First-principles data

DFT-HSE06 predicts that Cl$_2$Sr in #129 has a theoretical bandgap energy of 5.9 eV. Experiment gives Cl2Sr (Fm-3m) a band gap of 7.5 eV (Cl K and L2).
DFT-HSE06 predicts that O$_6$PtSr$_2$Ti in #87 has a theoretical bandgap energy of 2.6 eV.
GW (G₀W₀@r2SCAN) predicts that I$_3$P in #185 (start: r²SCAN) has a theoretical bandgap energy of 3.3 eV.
DFT-r2SCAN predicts that CuK$_2$S$_4$V in #70 has a theoretical bandgap energy of 1.1 eV.
DFT-HSE06 gives CdRbSb in #198 a theoretical bandgap energy of 1.1 eV.
DFT-HSE06 predicts that Br$_2$H$_2$Th in #186 has a theoretical bandgap energy of 3.7 eV.
DFT-HSE06 gives KNaO$_6$P$_2$ in #1 a theoretical bandgap energy of 7.0 eV.
GW (G₀W₀@r2SCAN) gives LiNa$_2$PS$_4$ in #121 a theoretical bandgap energy of 4.3 eV.
DFT-HSE06 gives alpha-MnS in Fm-3m a theoretical bandgap energy of 2.9 eV.
GW (G₀W₀@r2SCAN) predicts that double perovskite Ba$_2$O$_6$ScTa has a theoretical bandgap energy of 5.2 eV. As measured, it has a band gap of 4.66 eV (powder, diffuse reflectance).
DFT-HSE06 predicts that MgGa2Br8 in C2/m has a theoretical bandgap energy of 4.2 eV.
DFT-r2SCAN gives CsRh2PbBi in P4/nmm a theoretical bandgap energy of 0.0 eV.
r2SCAN+rVV10 gives Cd$_2$RbSb$_2$ in #164 a theoretical bandgap energy of 0.0 eV.
DFT-r2SCAN gives AgLaLi$_2$ in #63 a theoretical bandgap energy of 0.0 eV.
DFT-r2SCAN predicts that ClSnTeTl in #160 has a theoretical bandgap energy of 1.0 eV.
DFT-HSE06 predicts that glaserite-type K$_3$Mo$_2$NaO$_8$ in #164 has a theoretical bandgap energy of 6.2 eV.
DFT-HSE06 predicts that hexagonal Y2O2S in P-3m1 has a theoretical bandgap energy of 4.2 eV. In experiments on Y2O2S (P-3m1), the band gap is 4.8 eV.
HSE06+D3 predicts that AlHSiSr in #164 has a theoretical bandgap energy of 0.6 eV. When AlHSiSr (P3m1) is measured, the optical gap is 0.63 eV (at an unstated temperature, by optical absorption).
DFT-r2SCAN gives MoPt in Pmma a theoretical bandgap energy of 0.0 eV.
DFT-HSE06 predicts that AsCd in #61 has a theoretical bandgap energy of 0.7 eV.
DFT-HSE06 gives RbAlO2 in Fd-3m a theoretical bandgap energy of 5.1 eV.
DFT-r2SCAN predicts that Ga$_2$LiRu in #225 has a theoretical bandgap energy of 0.0 eV.
DFT-r2SCAN predicts that KTaOCl3 in P2/m has a theoretical bandgap energy of 1.0 eV.
DFT-r2SCAN predicts that InNa$_5$O$_4$ in #59 has a theoretical bandgap energy of 2.4 eV.